At the PBE level, Si4Ge3Sn (space group Cm) (+0.8% uniaxial strain along [010]) shows a volume of 23.5 Å³/atom.
At the r²SCAN level, BaAlPb intermetallic (space group P6̄m2) shows a ρ of 6.084 g cm⁻³, an average nearest-neighbor distance of 3.083 Å, a lattice parameter a of 4.736 Å, a unit-cell edge length c of 5.219 Å and a ⟨d⟩ from the Pb site to its 3 NNs of 2.734 Å.
At the PET-OMat-S (machine-learned potential) level, Co₂RhAl intermetallic (space group Immm) shows an E_f of -0.31 eV atom⁻¹.
According to r²SCAN, MgAg5Cd4 (space group P4/mmm) (-2% biaxial strain in the (110) plane) has a density of states within about 0.2 eV of the Fermi energy of 0.238 states/eV per atom, a strain energy of 8.611 meV/atom and a mean in-plane normal stress in the tension-positive convention of -3.765 GPa.
At the PET-OMat-S (machine-learned potential) level, ordered Hf₁.₅Zr₀.₅N (space group Amm2) (at 5 gigapascals) shows a volume of 15.3 Å³/atom.
According to r²SCAN, the indium gallium aluminum oxide InGa₂AlO₆ (space group Cm) (remark: doubtful: it includes the strain energy of another functional's geometry) has an E_f of -2.21 eV atom⁻¹.
At the PBE+D3(BJ) level, the tantalum tungsten sulfide Ta₂WS₆ (space group Cm) shows a volume of 18.1 Å³/atom.
At the PBE level, the titanium tantalum nitride TiTaN₂ (space group R3̄m) shows an elastic modulus C13 of 221.9 GPa, an elastic modulus C33 of 458.8 GPa, an elastic modulus C44 of 207.7 GPa, a Poisson's ratio (Hill) of 0.269, a speed of sound (longitudinal, polycrystalline) of 7.009 km/s and a vt (polycrystal) of 3.940 km/s.
According to PBEsol, strontium lanthanum gallate (space group I4mm) (+0.75% isotropic strain within the (110) plane) (remark: doubtful) has a harmonic mean of the directional hole effective masses of 2.325 m_e.
According to HSE06@PBE, the gallium aluminum oxide GaAlO₃ (space group R3) has a calculated energy gap of 5.78 eV. Experiment gives GaAlO3 (alloy, R-3c) a band gap of 6.45 eV (film, XPS energy-loss onset).
At the PBEsol level, Ge3Si (space group P3m1) (-1.2% uniaxial strain along [1-100]) shows an average transverse strain of 0.240 %.
At the PET-MAD-S 1.6+D3(BJ) (machine-learned potential) level, KHV₂O₆ (space group R3) shows a volume of 12.3 Å³/atom.
At the PET-OMAD-S (machine-learned potential) level, ordered Mg₀.₂₅Zn₀.₇₅O (space group I4̄2m) (+0.75% isotropic strain within the (001) plane) shows a volume of 11.9 Å³/atom.
At the PBEsol level, the magnesium cadmium zinc oxide MgCdZn₄O₆ (space group Cm) shows a volume of 12.5 Å³/atom.
At the PBEsol level, NaCl-type yttrium monoantimonide shows a volume of 28.5 Å³/atom. Measurements on it find a volume of 29.28 Å³/atom (diffraction).
According to vdW-DF-C09, the tantalum niobium chromium nitride Ta₃NbCr₂N₆ (space group Pm) (FM state) (remark: doubtful: it includes the strain energy of another functional's geometry) has an E_f of -1.21 eV atom⁻¹.
According to mBJ, CdIn2Se2Te2 (space group C2) has a calculated direct band gap of 1.497 eV.
At the PET-OMAD-S (machine-learned potential) level, ordered Ga₀.₅Al₀.₅Sb (space group Cm) (+1.2% strain applied along the [100] axis) shows a volume of 29.0 Å³/atom.
According to PBE, ruthenium ditelluride (space group Pa3̄) (+3% (001) biaxial strain, out-of-plane dimension fixed) has a lowest optical-branch frequency at the BZ center (negative for an imaginary mode) of 92.27 cm-1.
At the PBEsol level, the gallium aluminum nitride Ga₂AlN₃ (space group Immm) shows a harmonic mean of the directional hole effective masses of 0.585 m_e.
According to rev-vdW-DF2, ZrSnPtSe6 (space group R3) (-0.8% biaxial strain in the (0001) plane) has a strain energy of 0.962 meV/atom and a mean in-plane normal stress in the tension-positive convention of -0.760 GPa.
According to SevenNet-0 (machine-learned potential), NbCrS₂O₁₀ (space group P4) (+1% strain applied along the [100] axis) (remark: doubtful: the cells may differ in a second way, such as a distortion that only some of them made, so their differences needn't come from the stated change) has a volume of 12.2 Å³/atom.
At the HSE06@PBE level, the cadmium zinc oxide CdZn₂O₃ (space group Cm) (+2% strain applied along the [010] axis) shows a calculated direct band gap of 1.750 eV.
At the PBEsol level, ordered Sn₀.₃Ge₀.₄Si₀.₃ (space group Cm) shows an E_f of 0.07 eV atom⁻¹.
According to PET-OMAD-S (machine-learned potential), Ga₂In₂As₃P (space group P3m1) (+2% isotropic strain within the (101̄0) plane) has a strain energy of 7.148 meV/atom and a mean in-plane normal stress in the tension-positive convention of 2.256 GPa.
According to GFN1-xTB (tight binding), In₄P₂AsSb (space group Pmm2) (+2.25% strain applied along the [010] axis) has a volume of 28.9 Å³/atom.
At the GFN1-xTB (tight binding) level, Ge3C (space group P3m1) (+0.8% biaxial strain in the (0001) plane) shows a density of states within about 0.2 eV of the Fermi energy of 0.136 states/eV per atom, a strain energy of 1.372 meV/atom and a mean in-plane normal stress in the tension-positive convention of 1.410 GPa.
According to PBE, AgAuCu₃Al₅ intermetallic (space group Cm) (-2% isotropic strain within the (100) plane) has a d_max from Al to its first coordination shell of 3.181 Å and a strain perpendicular to the (100) plane of 1.528 %.
At the PBE level, the hafnium niobium titanium silicide HfNbTi₂Si₄ (space group Pmmm) (remark: doubtful: it includes the strain energy of another functional's geometry) shows an E_f of -0.45 eV atom⁻¹.
According to r²SCAN, the zirconium tin oxide ZrSn₃O₆ (space group P4/mmm) (remark: doubtful: it includes the strain energy of another functional's geometry) has an E_f of -1.96 eV atom⁻¹.
According to LDA, Zr₁₀SiAsSb₆ (space group P3̄1m) has a volume of 20.1 Å³/atom.
According to PBEsol, Ba2ZrSnO6 (space group P4/mmm) (+1.2% biaxial strain in the (110) plane) has a lowest optical-branch frequency at the BZ center (negative for an imaginary mode) of 73.48 cm-1, an orientationally averaged electronic relative permittivity εr,∞ of 4.718 and a static refractive index n(0) averaged over directions of 2.172.